DFT results

Crystal; Space group; Case; Theory; Result; observed
RbYU2O8; R-3m, No. 166; -; r2SCAN meta-GGA; "ρ 7.62 g/cm3; E_compound − E_competing phases 9 meV atom⁻¹; E_coh 6.55 eV per atom"; -
LaBiW2O9; C2/c, No. 15; -; r2SCAN meta-GGA; bulk modulus B 34 GPa; -
Cr2MoO6; P42/mnm; (110) surface, on: anion; r2SCAN+U; H adsorption energy at an anion site -2.15 eV; -
CaCu2O4; I41/a; (001) surface; r2SCAN meta-GGA; surface energy per unit area 1.45 J m-2; -
Hf2BBi2; P-3m1; -; r2SCAN meta-GGA; volume per atom 23.9 Å3/atom; -
CsCd2F5·2H2O; Immm, No. 71; (010) face; r2SCAN+rVV10; surface energy per unit area 0.41 J m-2; -
Ti2GeO6; Ibam; -; HSE06 hybrid DFT; theoretical bandgap energy 5.62 eV; -
Rb2CaSiO4; I-4, No. 82; (100) face; r2SCAN meta-GGA; surface energy per unit area 0.64 J m-2; -
Zr5Tc4; I-43m; -; r2SCAN meta-GGA; "ρ 8.56 g/cm3; E_compound − E_competing phases 7 meV atom⁻¹; E_coh 6.31 eV per atom; N(EF) 0.71 per eV per atom"; -
MgGaAlO4; Imma; -; HSE06 hybrid DFT; theoretical bandgap energy 5.81 eV; -
Li4TeO5; P-1; -; r2SCAN meta-GGA; net magnetic moment μ 0.00 Bohr magnetons per atom; -
Zr3In2N2; P-3m1; -; r2SCAN+rVV10; volume per atom 16.5 Å3/atom; -
Ta2Ge2C; P6_3/mmc, No. 194; -; r2SCAN meta-GGA; net magnetic moment μ 0.00 Bohr magnetons per atom; -
Te4S5; C2; -; r2SCAN+rVV10; bulk modulus B 21 GPa; -
EuB2O4; Pbcn, No. 60; -; r2SCAN meta-GGA; "modulus of elasticity in shear 38 GPa; elastic modulus (E) 98 GPa"; -
Sr3SiO5; P4/ncc, No. 130; -; r2SCAN+rVV10; bulk modulus B 70 GPa; -
Pt14AlGe; P4/mmm; -; r2SCAN meta-GGA; "modulus of elasticity in shear 60 GPa; elastic modulus (E) 166 GPa"; -
Cs20Li2Cu8TiNb8MoTe40; C2; -; r2SCAN meta-GGA; net magnetic moment μ 0.00 Bohr magnetons per atom; -
VO(AsO4); Pnma, No. 62; -; r2SCAN meta-GGA; "ρ 3.77 g/cm3; E_compound − E_competing phases -18 meV atom⁻¹; E_coh 4.97 eV per atom"; -
CaLa2Ga6; P6/mmm, No. 191; (10-11) face; r2SCAN meta-GGA; surface energy per unit area 1.14 J m-2; -
CuMn2O4; P4_122, No. 91; -; r2SCAN+U; "ρ 5.35 g/cm3; E_compound − E_competing phases 33 meV atom⁻¹; N(EF) 0.21 per eV per atom"; CuMn2O4 (Fd-3m): density = 5.01 g/cm³
Pd2AuAl; P4/mbm, No. 127; -; r2SCAN meta-GGA; "modulus of elasticity in shear 66 GPa; elastic modulus (E) 174 GPa"; -
Pb2ZrO6; P4_2/mnm, No. 136; -; r2SCAN meta-GGA; volume per atom 13.7 Å3/atom; -
SrCa2Zr6N9; C2/m; -; r2SCAN meta-GGA; volume per atom 13.1 Å3/atom; -
Ca2PbSnSi2O10; P-1, No. 2; neutral oxygen vacancy; r2SCAN with the RPA's correction; O vacancy formation energy with RPA correction 2.81 eV; -
LaPtCd2; Cmcm, No. 63; (112) face; r2SCAN+rVV10; surface energy per unit area 1.18 J m-2; -
V2O5; C2/m, No. 12; -; HSE06 hybrid DFT; theoretical bandgap energy 3.83 eV; V2O5 (orthorhombic Pmmn): optical gap = 2.11 eV (powder, 300 K, UV-vis diffuse reflectance)
cubic Laves phase ThMg2; -; compare: elements; DFT (PBEsol); "volume V from the PBE functional revised for solids (PBEsol) 25.28 Å3/atom; E_f (PBEsol) 0.041 eV per atom"; "volume = 26.23 Å³/atom (diffraction); ThMg2 (phase not stated): formation enthalpy = -7.5 kcal/mol (298 K)"
Cs2BaSrH6; P21/c; -; r2SCAN meta-GGA; "ρ 3.28 g/cm3; E_compound − E_competing phases 52 meV atom⁻¹; E_coh 2.36 eV per atom"; -
Nb2Ru5SiB2; P4/mbm, No. 127; -; r2SCAN meta-GGA; E_form -0.65 eV per atom; -
RbLiBa2Hg2Se2S2F2; C2/m, No. 12; -; G0W0@r2SCAN (with r2SCAN's spin-orbit coupling added); "theoretical min. direct gap (G0W0, incl. SOC) 2.50 eV; theoretical minimum direct gap minus fundamental gap from G0W0 with spin-orbit coupling 0.10 eV"; -
Cr4O3(AsO4)2; P-1, No. 2; -; HSE06 hybrid DFT; theoretical bandgap energy 3.37 eV; -